DFT results

[r2SCAN meta-GGA] Ga2TiO5 in Pnma: volume = 11.2 Å^3/atom
[r2SCAN meta-GGA] RaZrO3 in Pm-3m: volume = 15.3 Å^3/atom
[r2SCAN meta-GGA] CdPtS3 in R-3: volume = 19.9 Å^3/atom
[r2SCAN meta-GGA] HfTaC2 in I41/amd: volume = 11.7 Å^3/atom
[r2SCAN+rVV10] Cu2Bi4Te in R-3m: volume = 28.7 Å^3/atom
[r2SCAN+U+rVV10] CaTiCl6 in R-3: volume = 24.5 Å^3/atom
[r2SCAN+rVV10] K3NaMg2Si2O8 in P-4: volume = 13.8 Å^3/atom
[r2SCAN+rVV10] Ba2Sr2Bi3SnO12 in R-3: volume = 15.3 Å^3/atom
[r2SCAN+rVV10] NaSbTeO6 in P321: volume = 12.0 Å^3/atom
[r2SCAN meta-GGA] ReFeB in Pnma: volume = 10.3 Å^3/atom
[r2SCAN meta-GGA] YTc2 in P213, non-spin-polarized: volume = 18.4 Å^3/atom; vs measured: YTc2 (P63/mmc): volume = 18.43 Å³/atom (diffraction)
[r2SCAN meta-GGA] Ca3La7Ce3N13 in Cm: volume = 17.4 Å^3/atom
[DFT (PBEsol)] La3Cu3P4 in I-43d: volume = 18.9 Å^3/atom
[r2SCAN meta-GGA] MgZn2O3 in Cmc21: volume = 11.8 Å^3/atom
[optB86b-vdW] PoSe2 in P-3m1: volume = 28.8 Å^3/atom
[r2SCAN meta-GGA] LiBaN2 in Amm2: volume = 16.1 Å^3/atom
[r2SCAN meta-GGA] Ti5Al8B26 in P6/mmm: volume = 8.5 Å^3/atom
[r2SCAN meta-GGA] wurtzite BeTe in P63mc: volume = 22.6 Å^3/atom
[r2SCANh] YAuO2 in R-3m: volume = 16.4 Å^3/atom
[HSE06 hybrid DFT] Pt2TiO6 in P42/mnm: volume = 10.6 Å^3/atom
[HSE06+D3] WSeS in P-3m1: volume = 17.8 Å^3/atom
[r2SCAN meta-GGA] Na2NiBeGa4As3 in P63/mmc: volume = 18.9 Å^3/atom
[HSE06 hybrid DFT] Rb16HgZn4P8 in R-3m: volume = 38.0 Å^3/atom
[r2SCAN meta-GGA] InAl4N5 in I-4m2: volume = 11.3 Å^3/atom